First-principles data

Formula  Space group  Case  Functional  Result  measured
CsCl-type ZrRu  -  external pressure of 3 GPa  PBEsol  V/N 16.6 Å3/atom  ZrRu (Pm-3m) at ambient pressure: volume = 17.21 Å³/atom (diffraction)
ordered Mg$_{0.5}$Cd$_{0.5}$Te  No. 160  under biaxial strain of -3% in the (0001) plane, other dimensions fixed  PBE  CBM effective mass 0.12 m0  -
CdCu$_3$SnSiO$_8$  No. 160  -  PBEsol  V/N 11.2 Å3/atom  -
MnFeNi$_6$  No. 123  (001) biaxial strain, ε = +1.6%  LDA  lattice strain Δd/d$_0$ of the (001) planes -1.922 %  -